{"compound": "CuMnTeO5F", "space_group": "Pna21", "system": "transition: Néel", "method": "HSE06 fit to orders, Monte Carlo", "antiferromagnetic ordering temperature T_N by HSE06 total-energy mapping [K]": 44}
{"compound": "FeO", "space_group": "I41/acd", "system": "transition: Néel", "method": "HSE06 fit to orders, Monte Carlo", "antiferromagnetic ordering temperature T_N by HSE06 total-energy mapping [K]": 169, "measured": "FeO (fcc Fe sublattice, Fm-3m): Néel temperature 198 K"}
{"compound": "AgCuFeO2ClF", "space_group": "P4/nmm", "system": "couplings: orders-hse06, transition: Néel, kelvin: 300", "method": "HSE06 fit to orders, Monte Carlo", "remark": "classical, and 407 K with the quantum factor", "antiferromagnetic ordering temperature T_N by HSE06 total-energy mapping [K]": 192}
{"compound": "SrLa₂Re₄O₁₂", "space_group": "Pm, No. 6", "system": "transition: Néel", "method": "HSE06 fit to orders, Monte Carlo", "antiferromagnetic ordering temperature T_N by HSE06 total-energy mapping [K]": 1077}
{"compound": "CrMoO₃", "space_group": "R3̄, No. 148", "system": "transition: Néel", "method": "HSE06 fit to orders, Monte Carlo", "antiferromagnetic ordering temperature T_N by HSE06 total-energy mapping [K]": 1000}
{"compound": "Cs₂Na₂Tc₂O₃(PO₄)₂", "space_group": "R32, No. 155", "system": "transition: Néel", "method": "HSE06 fit to orders, Monte Carlo", "antiferromagnetic ordering temperature T_N by HSE06 total-energy mapping [K]": 499}
{"compound": "RbBaFe₃O₆", "space_group": "C222₁, No. 20", "system": "couplings: orders-hse06, transition: Néel, kelvin: 300", "method": "HSE06 fit to orders, Monte Carlo", "remark": "classical, and 1240 K with the quantum factor", "antiferromagnetic ordering temperature T_N by HSE06 total-energy mapping [K]": 883}
{"compound": "Mg₆TcO₈", "space_group": "Fm3̄m, No. 225", "system": "transition: Néel", "method": "HSE06 fit to orders, Monte Carlo", "antiferromagnetic ordering temperature T_N by HSE06 total-energy mapping [K]": 4}
{"compound": "RbAgFeF₆", "space_group": "I4̄m2, No. 119", "system": "couplings: orders-hse06, transition: Néel, kelvin: 300", "method": "HSE06 fit to orders, Monte Carlo", "remark": "classical, and 598 K with the quantum factor", "antiferromagnetic ordering temperature T_N by HSE06 total-energy mapping [K]": 293}
{"compound": "NiFe3O5F", "space_group": "P21", "system": "transition: Néel", "method": "HSE06 fit to orders, Monte Carlo", "antiferromagnetic ordering temperature T_N by HSE06 total-energy mapping [K]": 646}
{"compound": "TmFeO3", "space_group": "Pnma", "method": "HSE06 fit to orders, Monte Carlo", "remark": "classical, and 673 K with the quantum factor", "antiferromagnetic ordering temperature T_N by HSE06 total-energy mapping [K]": 481, "measured": "Néel temperature 635 K (for Fe, of the Fe moments)"}
{"compound": "Cr2O3", "space_group": "R32", "system": "transition: Néel", "method": "HSE06 fit to orders, Monte Carlo", "antiferromagnetic ordering temperature T_N by HSE06 total-energy mapping [K]": 227, "measured": "Cr2O3 (corundum, R-3c): Néel temperature 33 °C (approximate)"}